Simulation summary

The (010) surface plane of monoclinic indium aluminum gallium arsenide (In<sub>4</sub>AlGaAs<sub>6</sub>) in Cm, No. 8 (18.9 Å thick layer) was studied in DFT-PBE, where its E<sub>vac</sub> − E<sub>CBM</sub> equals 4.11 eV. Within DFT-PBE, the (010) surface plane of orthorhombic hafnium tantalum silicide (HfTaSi) in Ima2, No. 46 (12.6 Å thick layer) is found to have a near-Fermi-level density of states (DOS, window half-width ≈ 0.2 eV) of 0.771 states/eV per atom. Within optB88-vdW, monoclinic cesium palladium platinum sulfide (Cs<sub>2</sub>PdPt<sub>2</sub>S<sub>4</sub>) in C2/m, No. 12 is found to have a formation energy from the elements of -0.88 eV per atom. Within DFT-PBEsol, monoclinic ordered Cd<sub>0.25</sub>Mg<sub>0.25</sub>Zn<sub>0.5</sub>S<sub>0.5</sub>Se<sub>0.5</sub> in P2, No. 3 is found to have a formation energy from the elements of -0.82 eV per atom. ZrNi5 in F-43m was studied in DFT-r2SCAN (remark: doubtful), where its near-Fermi-level density of states (DOS, window half-width ≈ 0.4 eV) equals 0.975 states/eV per atom. eta-TiNi3 in P63/mmc was studied in DFT-PBEsol, where its average volume per atom equals 11.2 Å^3/atom. Measurements on it find a volume of 11.67 Å³/atom (diffraction). Pb3Sn2SeSTe3 in C2 was studied in MACE-MPA-0 (machine-learned potential) (remark: doubtful: the cell and its end members may not have kept one structure), where its E<sub>mix</sub> (ref. Pb<sub>3</sub>Sn<sub>2</sub>Se<sub>2</sub>Te<sub>3</sub> and Pb<sub>3</sub>Sn<sub>2</sub>S<sub>2</sub>Te<sub>3</sub>, both Imm2) equals -0.354 meV per atom. Within HSE06@PBE, the W<sub>Mo</sub><sup>0</sup> defect (next to 5 S and 1 Se) in monoclinic ordered W<sub>0.5</sub>Mo<sub>0.5</sub>SSe in Cm, No. 8 (periodic cell with 24 atoms) is found to have a calculated widest band gap in the vicinity of the Fermi level of 1.223 eV and a calculated energy gap between occupied and unoccupied states of 1.223 eV. Measurements on W0.5Mo0.5SSe (alloy, P63/mmc) find an optical gap of 1.74 eV (nanostructure, UV-Vis absorbance). Within rev-vdW-DF2, orthorhombic Ge<sub>2</sub>PBr in Pmn2<sub>1</sub>, No. 31 is found to have a formation energy from the elements of -0.28 eV per atom. β-Sn3N4 in P63/m was studied in DFT-PBE, where its average volume per atom equals 17.1 Å^3/atom. orthorhombic TaNb<sub>2</sub>Co<sub>8</sub>Ni intermetallic in Pmm2, No. 25 was studied in DFT-PBE, where its largest atomic spin magnetic moment equals 0.648 μ_B. Within DFT-PBE, the (010) surface of Ga3AlAs2Bi2 in Cm (4.3 Å film) is found to have an E<sub>vac</sub> − E<sub>CBM</sub> of 3.69 eV. a (11-20)-oriented rhombohedral ordered AlP<sub>0.5</sub>As<sub>0.5</sub> surface in R3m, No. 160 (9.9 Å thick layer) was studied in DFT-PBEsol, where its calculated direct band gap equals 1.189 eV. Within BLYP, tetragonal YCoGa<sub>5</sub> intermetallic in P4/mmm, No. 123 is found to have a near-Fermi-level density of states (DOS, window half-width ≈ 0.4 eV) of 0.363 states/eV per atom. Ag substituting for Au (site 2 of 3) in Pt6Au5Zn in P-6m2 (6.67% Ag) was studied in DFT-PBEsol, where its near-Fermi-level density of states (DOS, window half-width ≈ 0.4 eV) equals 0.525 states/eV per atom. hexagonal hafnium mononitride in P6<sub>3</sub>/mmc, No. 194 was studied in DFT-r2SCAN, where its near-Fermi-level density of states (DOS, window half-width ≈ 0.2 eV) equals 0.252 states/eV per atom. Within DFT-HSE06, a (110)-oriented aluminum antimonide surface (15.2 Å thick layer) is found to have a valence band maximum below the vacuum level of 5.26 eV. Measurements on it find an ionisation energy of 5.22 eV (single crystal, (110) face, 2e+17 carriers per cm³, 300 K, p-type, photoemission threshold). Within SevenNet-l3i5 (machine-learned potential), rhombohedral ordered InP<sub>0.8</sub>As<sub>0.2</sub> in R3m, No. 160 is found to have a G<sub>H</sub> of 32.43 GPa, a Young's modulus E in the Hill approximation of 82.24 GPa, a stiffness matrix element C11 of 105.1 GPa, a stiffness matrix element C12 of 38.02 GPa, a stiffness matrix element C13 of 33.53 GPa and a stiffness matrix element C33 of 110.9 GPa. orthorhombic vanadium manganese aluminum boride (VMnAlB<sub>2</sub>) in Amm2, No. 38 was studied in DFT-PBEsol, where its average volume per atom equals 9.4 Å^3/atom. Within rev-vdW-DF2, a nanosheet of monoclinic ordered Sn<sub>0.5</sub>Ge<sub>0.5</sub>S in P2<sub>1</sub>/m, No. 11 (2-layer slab) is found to have a m<sub>h</sub>* (harmonic average over directions) of 0.430 m0. A sheet of BiSb3Te4Se2 was studied in DFT-HSE06 (remark: doubtful: it includes the strain energy of another functional's geometry), where its alloy formation energy referenced to the corresponding BiSb<sub>3</sub>Te<sub>6</sub> and BiSb<sub>3</sub>Se<sub>6</sub> sheets equals 9.990 meV per atom. Within DFT-PBEsol, cubic ruthenium antimonide (Ru<sub>3</sub>Sb) in Pm-3m, No. 221 is found to have a lattice parameter a of 3.902 angstrom, a theoretical density of 11.87 g cm⁻³, an average nearest-neighbour interatomic distance of 2.759 angstrom and a shortest interatomic contact of 2.759 angstrom. Within r²SCAN+D3(BJ), a (010)-oriented monoclinic SnSi<sub>2</sub>CGe<sub>2</sub> surface in Cm, No. 8 (3.7 Å thick layer) (remark: doubtful: it includes the strain energy of another functional's geometry) is found to have a surface energy γ of 0.83 J/m². Within PBE0@PBE, rutile stannic oxide in P4<sub>2</sub>/mnm, No. 136 is found to have a calculated widest band gap in the vicinity of the Fermi level of 3.557 eV and a calculated energy gap between occupied and unoccupied states of 3.557 eV. Experiment gives it a band gap of 3.6 eV (300 K, optical).